First-principles data

HgPbSSe in P3m1; r2SCAN; mh* (harmonic average over directions): 0.626 mₑ
AsCdISr in R3̄m, +1% (0001) biaxial strain; r2SCAN+D3(BJ); relative change in the (0001) interplanar spacing: -0.692 %
Pt₄S₇Te in R3m; HSE06; computed Eg: 1.5 eV
GaSi₂Y in P4/mmm, with the lattice vectors of YGaAl₂; PBEsol+SOC; computed Eg: 0.0 eV
AlS₂Sb₃Se₂Te₂ in Cm; r2SCAN+D3(BJ) (remark: without LO-TO splitting); highest optical phonon frequency at Γ: 357 cm-1
Sn2GeSi in R3m; HSE06; computed Eg: 0.0 eV
BiLiO₂ in C2/c; PET-OMAD-S (machine-learned potential); atomic volume: 15 Å³ per atom [experimental value: BiLiO2 (Ibam): volume 14.51 Å³/atom (diffraction)]
B₄Pt₃Rh in C222; r2SCAN; E_f: -0.2 eV per atom
Cu₂Ga₂Se₃Te in C2, under +1.2% shear between [100] and [010]; HSE06; computed minimum vertical band gap: 1.306 eV; strain energy: 0.427 meV per atom; shearing stress (τ): 0.485 GPa
MgSc2In in Cmcm; r2SCAN; electron-phonon coupling strength λ: 0.153; mean free path le of conduction electrons at 300 K: 9.026 nm
Pd₅Sn in C2/m; LDA; DOS near EF (about ±0.2 eV): 0.616 states/eV per atom
hexagonal-diamond Ge in P63/mmc, +2.4% biaxial strain in the (11-20) plane; GFN1-xTB (tight binding); lowest zone-centre optic mode frequency (negative when imaginary): 52.42 cm-1
MgZn5S3Se3 in P3m1; PBEsol+D3; electron effective mass: 0.14 mₑ
wurtzite MgTe, -1% axial strain in the [112̄0] direction; HSE06; computed minimum vertical band gap: 3.291 eV; strain energy: 0.398 meV per atom; uniaxial normal stress (compression negative): -0.378 GPa [experimental value: unstrained MgTe (β, wurtzite, P63mc): band gap 3.49 eV (direct)]
Cd₄S₃Se₂Sn in Imm2; PBEsol (remark: without LO-TO splitting); highest optical phonon frequency at Γ: 231 cm-1
GeSi₃TaW in P4mm; HSE06; E_f: -0.3 eV per atom
Mg₄RbSr in F4̄3m, with the lattice vectors of BaSrMg₄; r2SCAN+D3(BJ); computed Eg: 0.0 eV
MoNTi in P4/nmm; SG4; atomic volume: 12 Å³ per atom
CdEr₃N in Pm3̄m; MACE-MPA-0 (machine-learned potential); arithmetic mean of the Voigt and Reuss shear moduli: 55.77 GPa; E_VRH: 138.4 GPa; elastic stiffness constant C11: 151.2 GPa; elastic stiffness constant C12: 58.10 GPa; elastic stiffness constant C44: 62.94 GPa; Poisson's ratio (Voigt–Reuss–Hill average): 0.241
BGa₂P₃ in Cmc2₁, +1.5% axial strain in the [010] direction; PBEsol; computed Eg: 0.9 eV
MgB2GeO6 in R-3, +1.5% biaxial strain in the (11-20) plane; r2SCAN (remark: without LO-TO splitting); highest optical phonon frequency at Γ: 1245 cm-1
AlCaH₆Na in F4̄3m, with the lattice vectors of NaSrAlH₆; r2SCAN; static dielectric constant: 44
PbMg4Te2Se3 in Cm; HSE06; computed minimum vertical band gap: 2.766 eV
Ca₂Ni in I4/mcm; PET-OMat-S (machine-learned potential) (remark: without LO-TO splitting); highest optical phonon frequency at Γ: 206 cm-1
Mo₅Ti in P4/mmm; PBEsol; atomic volume: 15 Å³ per atom
Al₆AsP₃Sb₂ in P1; PET-MAD-S 1.6+D3(BJ) (machine-learned potential); compression modulus: 68 GPa
F₈OW₂ in C2/m; MS2; DOS near EF (about ±0.4 eV): 0.460 states/eV per atom
S₂Se₄Zr₃ in P3̄m1, +2% (0001) biaxial strain; r2SCAN+D3(BJ); lowest zone-centre optic mode frequency (negative when imaginary): 20.79 cm-1
As₂Ga₂In₂PSb in P2; PBEsol; lowest zone-centre optic mode frequency (negative when imaginary): 48.29 cm-1
As₂IrRuSr in I4̄m2, with the lattice vectors of BaRuIrAs₂; rev-vdW-DF2; DOS near EF (about ±0.2 eV): 0.418 states/eV per atom
gamma-InSe in R3m; HSE06+D3; lattice parameter along the a axis: 4.026 Å; lattice constant c: 25.74 Å; density: 5.344 g/cm^3; mean nearest-neighbour (NN) spacing: 2.639 Å; shortest In nearest-neighbour distance: 2.639 Å; maximum first-shell In–neighbour separation r_max: 2.788 Å [experimental value: a = 4, c = 24.946 Å (γ-3R, single crystal), density 5.53 g/cm³ (rhombohedral)]
HgMgTe₂ in P4̄m2, -0.5% (001) biaxial strain; PET-OMat-S+D3(BJ) (machine-learned potential) (remark: without LO-TO splitting); highest optical phonon frequency at Γ: 255 cm-1